orthorhombic SrPdCoAl5 in Imm2; PET-OMat-S (machine-learned potential); volume 18.5 Å³ per atom
tetragonal HfSi5N8 in I-4, +2% isotropic strain within the (001) plane; HSE06; volume 10.5 Å³ per atom
trigonal ordered YAs0.5Sb0.5 in P3m1, under an applied pressure of 1.5 GPa; r²SCAN; volume 27.1 Å³ per atom
orthorhombic TiMo6Cr in Cmmm; PBEsol; volume 14.8 Å³ per atom
MnP-type PdGe in Pnma; r²SCAN; volume 16.1 Å³ per atom; vs experiment: volume = 15.75 Å³/atom (diffraction)
rock salt MgS; MACE-MPA-0 (machine-learned potential); volume 17.7 Å³ per atom; vs experiment: volume = 17.61 Å³/atom (diffraction)
marcasite FeTe2; WC; volume 21.1 Å³ per atom; vs experiment: volume = 21.44 Å³/atom (diffraction)
MnNi3Co2 in Amm2; PBEsol; volume 10.5 Å³ per atom